DFT-r2SCAN predicts that BaCa2Zn3Te2O12 (I41/acd) has a shear modulus of 56 GPa and a Young modulus of 144 GPa.
DFT-HSE06 predicts that orthorhombic CsCuNd<sub>2</sub>Se<sub>4</sub> (Cmcm) has a cell volume per atom of 29.4 A^3/atom.
r²SCAN+rVV10 gives Rb2GaSb2 (Pnma) a calculated density of 4.22 g/cm³, an energy above the lowest-energy combination of other phases of -50 meV/atom and an E<sub>coh</sub> per atom of 2.59 eV per atom.
DFT-r2SCAN predicts that rhombohedral Hf<sub>9</sub>N<sub>22</sub>Zr<sub>12</sub> (R-3m) has a net spin moment of 0.00 Bohr magnetons per atom.
Measurements on BFe2 (I4/mcm) find a volume of 9.24 Å³/atom (diffraction). DFT-r2SCAN predicts that tetragonal BFe<sub>2</sub> has a cell volume per atom of 9.2 A^3/atom.
DFT-r2SCAN gives Ba2NiPtO6 (P21/m) a B<sub>0</sub> of 82 GPa.
DFT-r2SCAN predicts that NiPt2Sn6 (Immm) has a formation enthalpy of -0.33 eV per atom.
When FeTa2O6 (P42/mnm) is measured, the ordered moment is 4.08 μB (for Fe). DFT-r2SCAN gives FeTa2O6 (P42/mnm) a highest magnetic moment on any atom of 3.46 Bohr magnetons, a J<sub>s</sub> of 0.00 T and an energy by which FM order is favored over the best competing order of -3 meV per magnetic atom.
DFT-HSE06 predicts that monoclinic GaMg<sub>2</sub>N<sub>4</sub>Sb (Pc) has a theoretical band gap E<sub>g</sub> of 2.92 eV.
DFT-r2SCAN predicts that Na3BN2 (P21/c) has a B<sub>0</sub> of 51 GPa.
DFT-r2SCAN predicts that the (150) surface of Mg25Te2S23 (Immm) (remark: perhaps lowered by a distortion) has an E<sub>surf</sub> of 0.38 J/m².
the study of a defect in HSE06 (with r²SCAN+rVV10's lattice and size correction) predicts that Te-site Sb in orthorhombic GaITe (Pnma) has a donor level below the CBM (HSE06) of 1.97 eV, an acceptor transition level of the defect above the valence band maximum (HSE06) of 0.70 eV and a deepest defect level from the nearest band edge (HSE06) of 0.70 eV.
r²SCAN+rVV10 gives monoclinic O<sub>24</sub>Ti<sub>9</sub>W<sub>2</sub> (C2) a cell volume per atom of 11.5 A^3/atom.
HSEsol predicts that triclinic AuBi<sub>7</sub>Cl<sub>48</sub>K<sub>24</sub> (P-1) has a cell volume per atom of 31.3 A^3/atom.
DFT-r2SCAN gives hexagonal CsO<sub>5</sub>Sc<sub>3</sub> (P-6m2) a cell volume per atom of 14.1 A^3/atom.
Experiment gives Mg2O4Si (Fd-3m) a density of 3.559 g/cm³ (ringwoodite (γ), single crystal). DFT-r2SCAN gives ringwoodite (Mg<sub>2</sub>O<sub>4</sub>Si) a calculated density of 3.58 g/cm³, an energy above the lowest-energy combination of other phases of 53 meV/atom and an E<sub>coh</sub> per atom of 5.80 eV per atom.
DFT-HSE06 predicts that orthorhombic Ca<sub>8</sub>In<sub>2</sub>O<sub>11</sub> (Cmcm) has a theoretical band gap E<sub>g</sub> of 4.20 eV.
DFT-r2SCAN predicts that the (010) facet of orthorhombic Be<sub>3</sub>MgS<sub>6</sub>Zn<sub>2</sub> (Pna2<sub>1</sub>) has an E<sub>surf</sub> of 0.54 J/m².
DFT-r2SCAN gives the (11-20) facet of rhombohedral AcN<sub>3</sub>W (R3c) an E<sub>surf</sub> of 1.32 J/m².
DFT-r2SCAN predicts that orthorhombic N<sub>8</sub>Ti<sub>7</sub> (Cmmm) has a shear modulus of 179 GPa and a Young modulus of 439 GPa.
r²SCAN+rVV10 predicts that tetragonal Fe<sub>2</sub>SeTeTi<sub>2</sub> (P-4m2) has a net spin moment of 0.00 Bohr magnetons per atom.
r²SCAN+U predicts that trigonal GeMnO<sub>6</sub>Te (P312) has a calculated density of 5.71 g/cm³ and an energy above the lowest-energy combination of other phases of 0 meV/atom.
r²SCANh predicts that monoclinic Li<sub>3</sub>Mo<sub>8</sub>O<sub>32</sub>Pr<sub>4</sub>Sc (C2) (remark: 4f moments left out; the magnetic order is undecided) has a highest magnetic moment on any atom of 0.43 Bohr magnetons, a J<sub>s</sub> of 0.04 T and an energy by which FM order is favored over the best competing order of 0.0 meV per magnetic atom.
DFT-PBEsol predicts that the (112) facet of tetragonal N<sub>5</sub>Sc<sub>4</sub>Zr (I4/mmm) has a work function of 2.61 eV.